Calculated properties

DFT (PBEsol) gives InLa$_{2}$Sb$_{4}$ [P$\bar{4}$m2] a cell volume per atom of 30 Å³ per atom.

r2SCAN+rVV10 predicts that sulvanite Cu3NbTe4 [P-43m] has a cell volume per atom of 26 Å³ per atom.

DFT (r2SCAN) gives InN [F-43m] a cell volume per atom of 16 Å³ per atom. Experiment gives InN (P63mc) a volume of 15.39 Å³/atom (diffraction).

DFT (r2SCAN) predicts that pyrochlore Lu$_{2}$O$_{7}$Ti$_{2}$ has a cell volume per atom of 11 Å³ per atom.

DFT (r2SCAN) predicts that Fe$_{8}$VZr$_{3}$ [R3m] has a cell volume per atom of 14 Å³ per atom.

r2SCAN+U predicts that CaMnO$_{4}$Sn [Pmc2$_{1}$] has a cell volume per atom of 12 Å³ per atom.

HSEsol gives O$_{4}$SnZr [P2/c] a cell volume per atom of 12 Å³ per atom.

DFT (r2SCAN) predicts that SrRh2 [Fd-3m] has a cell volume per atom of 19 Å³ per atom.